Computed values

compound & symmetry & system & method & remark & resistivity at 300 K [μΩ cm] & measured \\
\hline
PtNiCuAl3 & P3m1 & +2.4% uniaxial strain along [1-100] & PBEsol & - & 10.4 & - \\
ZrVMo & P3m1 & - & r2SCAN & - & 33.7 & - \\
CoPtSi2 & Pmc21 & - & r2SCAN & - & 25.5 & - \\
RuCoGa2 & P4/mmm & - & PBEsol & - & 5.9 & - \\
SrMgPt2Si2 & P-3m1 & - & PBEsol & - & 16.2 & - \\
Rh2AgIn3 & P4/mmm & - & PBEsol & - & 18.4 & - \\
tetragonal CuNb2 & P4/nmm, #129 & constrained to the Nb2Au lattice & PBEsol & - & 35.7 & - \\
fluorite-type lanthanum dihydride & Fm-3m, #225 & (110) in-plane biaxial strain of +2% & r2SCAN & - & 23.7 & unstrained LaH2 (Fm-3m): resistivity = 30 μΩ cm (295 K) \\
ZrWNb2 & Fm-3m & on the lattice of ZrWMo2 & PBEsol & - & 16.4 & - \\
tetragonal Al5Pd & I4/mcm, #140 & - & PBEsol & - & 13.6 & - \\
orthorhombic CuAg2Pt & Cmmm, #65 & constrained to the PtPd2Cu lattice & r2SCAN & - & 2.8 & - \\
tetragonal Zr6CB5 & P4/mmm, #123 & - & PBEsol & - & 11.2 & - \\
rhombohedral CuLaSi2 & R-3m, #166 & - & PBEsol & - & 26.9 & - \\
hexagonal Y3Ca & P-6m2, #187 & - & PBEsol & doubtful & 150.0 & - \\
hexagonal PdTiP & P-62m, #189 & - & PBEsol & - & 120.2 & - \\
trigonal In2TaTi3C2 & P3m1, #156 & - & r2SCAN & - & 23.5 & - \\
tetragonal Al2Cu2NiIrAg2 & P-4m2, #115 & - & PBEsol & - & 8.8 & - \\
orthorhombic VB (vanadium monoboride) & Pnma, #62 & - & r2SCAN & - & 11.6 & VB (CrB type, Cmcm): resistivity = 35 μΩ cm \\
orthorhombic TiZr2Si6 & C222, #21 & - & r2SCAN & - & 21.5 & - \\
tetragonal NbHfY2Si2 & P-4m2, #115 & - & PBEsol & - & 59.3 & - \\
cubic SnAuCd & F-43m, #216 & - & r2SCAN & - & 9.0 & - \\
Sr2MgAg & R3m & - & r2SCAN & - & 16.2 & - \\
orthorhombic Pd3CoSi8 & Cmmm, #65 & - & r2SCAN & - & 20.2 & - \\
hexagonal Al3Ni2IrY3 & P-62m, #189 & - & r2SCAN & - & 54.4 & - \\
Ir3InAl2 & P4/mmm & on the lattice of Ni3InAl2 & PBEsol & - & 4.5 & - \\
monoclinic Ti6C3N2 & C2/m, #12 & - & r2SCAN & - & 20.1 & - \\
tetragonal GaW2Si3 & P4mm, #99 & - & r2SCAN & - & 22.2 & - \\
tetragonal PtRh2Sc & P4/mmm, #123 & - & r2SCAN & - & 11.4 & - \\
hexagonal Al3Pd2RuZr3 & P-62m, #189 & - & PBEsol & - & 66.1 & - \\
rhombohedral Al3MoY2 & R-3m, #166 & - & r2SCAN & - & 60.8 & - \\
tetragonal Ir2BaSb2 & I4/mmm, #139 & - & PBEsol & - & 54.1 & - \\
tetragonal HfScMg & P4/nmm, #129 & - & r2SCAN & - & 39.5 & - \\